First-principles data

* (0 1 0)-oriented monoclinic Sc3Hf2ZrN6 surface (C2/m), t_film = 9.5 Å: TM (remark: doubtful: it includes the strain energy of another functional's geometry) surface energy 3.34 J/m²
* Sb2Te3, Pb substituting for Sb in a sheet, 5.56% Pb: r²SCAN work function 5.17 eV
* tetragonal HfZrN2O (I4mm), neutral H interstitial defect, 25-atom simulation cell, with respect to the elemental phases: r2SCAN+rVV10 defect formation energy 1.77 eV
* tetragonal Cs2IrClBr5 (I4mm): r²SCAN density of states within about 0.4 eV of the Fermi level 0.580 states/eV per atom, spin polarisation near the Fermi level -50.96 %, largest spin moment on one atom 0.563 μB
* (11-20)-oriented trigonal NiAuIn2 surface (P-3m1), t_film = 8.3 Å: AM05 (remark: doubtful: it includes the strain energy of another functional's geometry) surface energy 1.05 J/m²
* trigonal MgCd2Zn3Se6 (P3m1), neutral Cd monovacancy (site 2 of 2), 36-atom simulation cell, with respect to the elemental phases: MACE-MPA-0 (machine-learned potential) defect formation energy 2.50 eV
* β-lithium ferrophosphate, neutral O monovacancy (3-fold site), cell size N_atoms = 28: r2SCAN+rVV10 net spin moment of the cell 16 μB, largest spin moment on one atom 3.565 μB
* tetragonal Ca2RuNiGe2 (P-4m2), neutral antisite Ge on the Ru sublattice, 24-atom simulation cell, with respect to the elemental phases: r²SCAN defect formation energy 0.73 eV
* orthorhombic ordered W0.5Mo0.5Te2 (Cmm2), 2D sheet, 1L nanosheet: rev-vdW-DF2 (remark: doubtful: it includes the strain energy of another functional's geometry) energy of formation 0.02 eV per atom
* TiNi6Ge (P4/mmm), Cu substituting for Ni (next to 8 Ni and 4 Ti), 1 in 24: HISS density of states within about 0.4 eV of the Fermi level 0.210 states/eV per atom
* ZrMoN2 (R-3), Nb substituting for Zr (site 2 of 2), 1 in 12: r2SCAN+SOC density of states within about 0.4 eV of the Fermi level 0.311 states/eV per atom
* rhombohedral In4Al4PAs7 (R3m), neutral In monovacancy (site 1 of 4), 48-atom simulation cell, with respect to the elemental phases: SevenNet-l3i5 (machine-learned potential) defect formation energy 1.77 eV
* (1 0 0)-oriented orthorhombic Cd2HgS2Se surface (Cmc2_1), t_film = 6.3 Å: vdW-DF3-opt2 (remark: doubtful: it includes the strain energy of another functional's geometry) surface energy 0.47 J/m²
* monoclinic Ga6Al4P8SbAs (Pm): PBEsol mean distance from As to its 4 nearest neighbours 2.419 Å, mean distance from Sb to its 4 nearest neighbours 2.545 Å
* wurtzite-stannite Cu2HgSiS4, Sn dopant on a S site (site 1 of 3), site fraction 1/16: PBEsol substitution energy 2.26 eV
* L10 AuCu (P4/mmm), Ga dopant on a Cu site, site fraction 1/16: HISS (remark: doubtful: it relaxed to a cell whose proportions differ from the given one's by over 8%) density of states within about 0.4 eV of the Fermi level 0.224 states/eV per atom
* (0 1 0)-oriented monoclinic In2MnNiO6 surface (P2_1/c), t_film = 8.0 Å: HSE06 surface energy 1.42 J/m²
* monoclinic W2SnS5Te (Cm), 2D sheet, 1L nanosheet: MS-PBEl (remark: doubtful) electron affinity 5.27 eV
* (1 1 0)-oriented tetragonal CdZn2O3 surface (I4/mmm), t_film = 9.0 Å: PBEsol ionization potential 4.97 eV
* W3ReSe8 (Pmm2), Nb substituting for W (site 3 of 3), 1 in 6: r2SCAN+D3(BJ) substitution energy -1.50 eV
* hexagonal ZrNb3N4 (P-6m2), neutral N monovacancy (next to 6 Nb), cell size N_atoms = 32: TASK density of states within about 0.4 eV of the Fermi level 0.338 states/eV per atom
* Cr3HfTi2N6 (P3m1), neutral Ti vacancy (site 2 of 2), 48-atom cell, from the pure elements: PET-OMat-S (machine-learned potential) defect formation energy 3.13 eV
* trigonal Pt2NiCuAl6 (P3m1): PBEsol density of states within about 0.2 eV of the Fermi level 0.202 states/eV per atom, shear modulus (Hill average) 81.86 GPa, Young's modulus (Hill average) 206.3 GPa, elastic constant C11 241.2 GPa, elastic constant C12 94.84 GPa, elastic constant C13 79.66 GPa
* In4AlN5 (Cm): r2SCAN+D3(BJ) energy of formation -0.40 eV per atom
* KCuTe (P63/mmc): PBEsol volume 27.9 Å³ per atom [lab value: volume = 28.57 Å³/atom (diffraction)]
* (0 1 0)-oriented orthorhombic HgZn2Te3 surface (Imm2), t_film = 19.7 Å: PBEsol theoretical smallest direct gap 0.823 eV
* chalcopyrite ZnGeP2 (I-42d), Se substituting for Ge, 10% Se: optB88-vdW theoretical widest gap near the Fermi level 0.772 eV, theoretical gap between filled and empty levels 0.772 eV [lab value: undoped ZnGeP2 (chalcopyrite, I-42d): band gap = 2.2 eV (0 K, direct)]
* tetragonal BaCaIr2N2 (P-4m2), neutral antisite Ca on the Ir sublattice, 24-atom simulation cell, with respect to the elemental phases: r²SCAN (remark: doubtful) defect formation energy 1.04 eV
* orthorhombic Fr4RbBr5 (Immm): r²SCAN volume 50.0 Å³ per atom
* tetragonal TiV3Ru8Ni4 (I4/mmm): vdW-DF2 density of states within about 0.4 eV of the Fermi level 0.879 states/eV per atom
* Hf3Zr3CoIn2 (P-62m): r²SCAN volume 21.1 Å³ per atom
* (1 0 0)-oriented monoclinic HfZrCoAs surface (P2_1/m), t_film = 9.9 Å: PBEsol+DMFT largest lasting moment of a d shell in the paramagnet 0.120 μB, largest instantaneous moment of a d shell 1.444 μB, mass enhancement of the quasiparticles 1.080